We ran r2SCAN+rVV10 on Hf2Zr4AgHg [Pmmm] and found that its formation energy is -0.09 eV/atom.

We ran B3LYP on ordered Cu2Sn0.125Si0.875O3 [Pm] and found that its formation energy is -1.62 eV/atom.

When B6AsP5 [C2] is calculated with DFT-r2SCAN, the formation energy is -0.42 eV/atom.

When LiMg2Al5Te10 [I-4] is calculated with r2SCAN+rVV10, the formation energy is -0.71 eV/atom.

In the lab, CaC2 (I4/mmm) shows a formation enthalpy of -62.7 kJ/mol (298 K). When CaC2 (calcium dicarbide) [I4/mmm] is calculated with DFT-r2SCAN, the formation energy is -0.14 eV/atom.

We ran DFT-r2SCAN on Yb6Nb13C18 [R-3] and found that its formation energy is -0.55 eV/atom.

When ZrTe (zirconium monotelluride) [P-3m1] is calculated with DFT-r2SCAN, the formation energy is -0.89 eV/atom.

We ran DFT-r2SCAN on Cs2KCu44Ag6 [P-3] and found that its formation energy is 0.04 eV/atom.

We ran DFT-HSE06 on MgZn8GeF20 [C2/m] and found that its formation energy is -2.55 eV/atom.

When Ba3GeO [R-3] is calculated with r2SCAN+rVV10, the formation energy is -1.31 eV/atom.

We ran r2SCAN+rVV10 on MnSbF9 [P-3] and found that its formation energy is -2.50 eV/atom.

When BaBi3 [Pm-3m] is calculated with DFT-r2SCAN, the formation energy is -0.53 eV/atom.

We ran r2SCAN+rVV10 on MnIn15Te7Se16I [Cm] and found that its formation energy is -0.59 eV/atom.

When Hf27Te8Se10 [I4mm] (without spin polarization) is calculated with r2SCAN+rVV10, the formation energy is -0.91 eV/atom.

When YTaN2 [P6_3/mmc] is calculated with DFT-r2SCAN, the formation energy is -1.63 eV/atom.

When Tl2HgCdInTa3O14 [P-1] is calculated with r2SCAN+rVV10, the formation energy is -2.08 eV/atom.

We ran r2SCAN+rVV10 on Cs3Al2H3F6 [R-3c] and found that its formation energy is -2.54 eV/atom.

Experiment gives RhGe (Pnma) a formation enthalpy of -113.8 kJ/mol (direct synthesis calorimetry). When RhGe (rhodium monogermanide) [P2_1/c] is calculated with DFT-r2SCAN, the formation energy is -0.46 eV/atom.

When LiMg4PdF12 [P21212] is calculated with DFT-PBEsol, the formation energy is -2.94 eV/atom.

When CsK2In2AlSe6 [C2] is calculated with r2SCAN+rVV10, the formation energy is -1.18 eV/atom.

When ordered GeTe0.5Se0.5 [Pmc2_1] is calculated with r2SCAN+rVV10, the formation energy is -0.10 eV/atom.

We ran DFT-r2SCAN on PdCr2O6 [P42/mnm] and found that its formation energy is -1.60 eV/atom.

When Ge2O3 [R-3] is calculated with DFT-HSE06, the formation energy is -1.47 eV/atom.

We ran DFT-r2SCAN on TiTa6WP8 [Cmm2] and found that its formation energy is -0.99 eV/atom.